Calculated properties

MgMn2Rh3 (space group P4/mmm), Sn substituting for Mg, 1 in 4; r2SCAN; unit cell dimension a 3.053 angstrom; lattice parameter c 9.207 angstrom; average of the 14 shortest interatomic distances from the doping site 2.861 angstrom; relative change in mean atomic volume 1.294 %
rubidium yttrium oxide RbYO2 (space group R-3m, #166); PBEsol; unit cell dimension a 3.462 angstrom; lattice parameter c 19.34 angstrom; vs observed: a = 3.48, c = 19.5 Å (α-NaFeO2 type)
Mn2AlB2 MAB phase (space group Cmmm); PBEsol; unit cell dimension a 2.870 angstrom; lattice parameter b 11.00 angstrom; lattice parameter c 2.797 angstrom; vs observed: a = 2.922, b = 11.072, c = 2.897 Å (powder XRD, on the paper's own axes)
WTi2C2Si (space group P63/mmc), Bi substituting for Si, 1 in 8; r2SCAN; unit cell dimension a 3.097 angstrom; lattice parameter c 17.62 angstrom; average of the 6 shortest interatomic distances from the doping site 2.811 angstrom; relative change in mean atomic volume 1.813 %
Zn6CdSe3Te4 (space group R3m, #160); HSE06; unit cell dimension a 4.251 angstrom; lattice parameter c 73.19 angstrom
Cr-Pt-Sn compound CrPt12Sn3 (space group P4/mmm, #123), iridium at the platinum position (site 2 of 5), sublattice concentration 1/24; PBEsol; unit cell dimension a 3.960 angstrom; lattice parameter c 15.95 angstrom; average of the 12 shortest interatomic distances from the doping site 2.817 angstrom; relative change in mean atomic volume -0.267 %
barium platinum arsenide BaPt3As (space group Cmcm, #63); r2SCAN; unit cell dimension a 6.389 angstrom; lattice parameter b 10.76 angstrom; lattice parameter c 5.928 angstrom; volumetric mass density 12.99 g/cm³; mean nearest-neighbour (NN) spacing 2.595 angstrom; minimum distance between any two atoms 2.419 angstrom
Ga3BN3P (space group P3m1, #156); r2SCAN; unit cell dimension a 3.184 angstrom; lattice parameter c 10.55 angstrom
indium(II) oxide (space group I4/mmm, #139); r2SCAN; unit cell dimension a 3.914 angstrom; lattice parameter c 9.507 angstrom
copper gallium aluminum telluride Cu2GaAlTe4 (space group I-4, #82); r2SCAN; unit cell dimension a 6.042 angstrom; lattice parameter c 12.00 angstrom
rubidium oxide RbO8 (space group C2/m, #12); PBEsol; unit cell dimension a 9.441 angstrom; lattice parameter b 5.401 angstrom; lattice parameter c 6.581 angstrom; volumetric mass density 2.840 g/cm³; mean nearest-neighbour (NN) spacing 1.411 angstrom; conventional unit cell angle β 131.9 deg
ZnN2O6 (space group Pa-3, #205); r2SCAN; unit cell dimension a 7.490 angstrom
Ca-Au-Ga-Al compound CaAu2GaAl, (100)-oriented film, approximately 8 Å thick; PBEsol; unit cell dimension a 4.135 angstrom; lattice parameter b 11.66 angstrom; mean nearest-neighbour (NN) spacing 2.663 angstrom; thickness excluding van der Waals radii 6.522 angstrom
sodium gallium sulfide NaGa11S18 (space group P1, #1); r2SCAN; unit cell dimension a 6.464 angstrom; lattice parameter b 6.570 angstrom; lattice parameter c 18.19 angstrom
In4PAs2Sb (space group I-4, #82); r2SCAN; unit cell dimension a 6.176 angstrom; lattice parameter c 12.30 angstrom
1T-palladium ditelluride, silver at the palladium position, sublattice concentration 1/9; r2SCAN; unit cell dimension a 4.094 angstrom; lattice parameter c 5.205 angstrom; average of the 6 shortest interatomic distances from the doping site 2.859 angstrom; relative change in mean atomic volume 0.772 %
CuBiSe2 (space group Pnma), Mg substituting for Cu, 12.5% Mg; r2SCAN; unit cell dimension a 6.554 angstrom; lattice parameter b 4.102 angstrom; lattice parameter c 15.18 angstrom; average of the 4 shortest interatomic distances from the doping site 2.569 angstrom; relative change in mean atomic volume 1.535 %
chalcopyrite copper aluminium disulphide (space group I-42d, #122), gold at the aluminum position, sublattice concentration 1/8; r2SCAN; unit cell dimension a 5.294 angstrom; lattice parameter c 10.60 angstrom; average of the 4 shortest interatomic distances from the doping site 2.433 angstrom; relative change in mean atomic volume 1.173 %
HgZnSe2 (space group I-42d), In substituting for Hg, 1 in 10; r2SCAN; unit cell dimension a 5.959 angstrom; lattice parameter c 11.76 angstrom; average of the 4 shortest interatomic distances from the doping site 2.638 angstrom; relative change in mean atomic volume 0.966 %
Gd-Au-In compound GdAu2In (space group Fm-3m, #225); PBEsol; unit cell dimension a 6.926 angstrom; vs observed: a = 6.94 Å (Heusler type, 298 K, cubic cell doubled relative to CsCl cell)
potassium sodium platinum telluride KNaPtTe2 (space group Cmc2_1, #36), bromine at the tellurium position (7-fold site), sublattice concentration 1/12; r2SCAN; unit cell dimension a 3.994 angstrom; lattice parameter b 12.14 angstrom; lattice parameter c 12.40 angstrom; average of the 2 shortest interatomic distances from the doping site 2.867 angstrom; relative change in mean atomic volume -0.705 %
Ga7InAsP7 (space group Pm, #6), two solute atoms far from each other; HSE06; unit cell dimension a 7.848 angstrom; lattice parameter b 7.851 angstrom; lattice parameter c 11.08 angstrom; minimum distance between the two arsenic atoms 6.702 angstrom
magnesium zirconium tantalum oxide MgZrTa2O8 (space group P2, #3); r2SCAN; unit cell dimension a 4.802 angstrom; lattice parameter b 5.702 angstrom; lattice parameter c 5.097 angstrom
Mo2W2SSe7 (space group P3m1, #156), tantalum at the tungsten position (site 2 of 2), sublattice concentration 1/6; r²SCAN+rVV10; unit cell dimension a 3.306 angstrom; lattice parameter c 26.00 angstrom; average of the 6 shortest interatomic distances from the doping site 2.564 angstrom; relative change in mean atomic volume 0.589 %
Sc-Pt-Ga compound ScPtGa (space group Pnma, #62); r2SCAN; unit cell dimension a 6.335 angstrom; lattice parameter b 4.342 angstrom; lattice parameter c 7.520 angstrom; volumetric mass density 9.946 g/cm³; mean nearest-neighbour (NN) spacing 2.615 angstrom; minimum distance between any two atoms 2.528 angstrom; vs observed: a = 6.308, b = 4.334, c = 7.514 Å (Guinier powder XRD, on the paper's own axes)
discandium carbide (space group P-3m1, #164), iron at the scandium position, sublattice concentration 1/18; r2SCAN; unit cell dimension a 3.312 angstrom; relative change in mean atomic volume -1.975 %
Mg-Y-In compound Mg2Y3In (space group P-3m1, #164), cadmium at the indium position, with 25% cadmium; r2SCAN; unit cell dimension a 5.347 angstrom; lattice parameter c 6.560 angstrom; average of the 8 shortest interatomic distances from the doping site 3.258 angstrom; relative change in mean atomic volume 0.078 %
gallium aluminum nitride Ga4Al3N7 (space group R3m, #160), carbon at the nitrogen position (site 7 of 7), with 14.3% carbon; r2SCAN; unit cell dimension a 3.142 angstrom; lattice parameter c 54.78 angstrom; average of the 4 shortest interatomic distances from the doping site 2.005 angstrom; relative change in mean atomic volume 1.386 %
Ga4In2As5Sb (space group Pm, #6), silicon at the gallium position (site 1 of 4), sublattice concentration 1/8; r2SCAN; unit cell dimension a 7.267 angstrom; lattice parameter b 4.168 angstrom; lattice parameter c 10.20 angstrom; average of the 4 shortest interatomic distances from the doping site 2.507 angstrom; relative change in mean atomic volume 0.481 %
Pb7SnS8 (space group I4/mmm); r2SCAN; unit cell dimension a 8.417 angstrom; lattice parameter c 11.94 angstrom
zinc tantalum oxide Zn3Ta2O8 (space group C2/c, #15), bismuth at the zinc position (site 1 of 2), sublattice concentration 1/6; HSE06; unit cell dimension a 8.974 angstrom; lattice parameter b 8.354 angstrom; lattice parameter c 9.664 angstrom; average of the 4 shortest interatomic distances from the doping site 2.314 angstrom; relative change in mean atomic volume 5.408 %
TiAl2 (space group P63/mmc), V substituting for Ti, 1 in 12; r2SCAN; unit cell dimension a 5.102 angstrom; lattice parameter c 8.358 angstrom; average of the 16 shortest interatomic distances from the doping site 3.010 angstrom; relative change in mean atomic volume -0.685 %